Simulation summary

With DFT-LDA, we obtain for VS (space group P-6m2) an atomic volume of 12 Å³ per atom. In experiments on VS (P63/mmc), the volume is 14.21 Å³/atom (diffraction).

With PET-OMAD-S (machine-learned potential), we obtain for HgZnCd₂Mg₂Te₆ (space group P1, #1) (C2 configuration, 50% heteroatomic pairs) an atomic volume of 33 Å³ per atom.

Calculations on ReTaS₂Se₂ (space group P3m1, #156) with TPSS (remark: doubtful: it includes the strain energy of another functional's geometry) yield a formation energy from the elements of -0.5 eV per atom.

With MACE-MPA-0+D3(BJ) (machine-learned potential), we obtain for ScAl3O6 (space group R-3) a GH of 105.0 GPa, a polycrystalline Young's modulus (Hill) of 263.2 GPa, a C11 of 390.2 GPa, a C12 of 122.7 GPa, a C13 of 69.66 GPa and a C33 of 318.3 GPa.

With rVV10, we obtain for CoRh (space group P6̄m2, #187) ((112̄0) biaxial strain, ε = +1%) a DOS at EF of 1.109 states/eV per atom, a Fermi-surface average of vF of 3.580 10⁵ m/s, a spin polarisation in the vicinity of the Fermi level of -30.25 %, a largest single-site spin moment (m_max) of 1.940 Bohr magnetons, an energy relative to the unstrained structure of 3.066 meV atom⁻¹ and an average in-plane normal stress (+ tensile, − compressive) of 3.991 GPa.

With GFN1-xTB (tight binding), we obtain for Al₃GaP₂As₂ (space group Pmm2, #25) an atomic volume of 22 Å³ per atom.

With PBE+D3(BJ), we obtain for WNbSSe₃ (space group P3m1, #156) ((0001) biaxial strain, ε = -1%) an a of 3.279 Å, a length of lattice vector c of 12.56 Å, a mass density of 7.749 g cm⁻³, a mean nearest-neighbour (NN) spacing of 2.516 Å, a min. Nb–1NN distance of 2.567 Å and a longest Nb bond length in the first coordination shell of 2.570 Å.

With PBE+D3(BJ), we obtain for Sn₃S₄Se₂ (space group P3̄m1, #164) (remark: without LO-TO splitting) a highest-frequency Γ mode without LO–TO splitting of 338 cm⁻¹.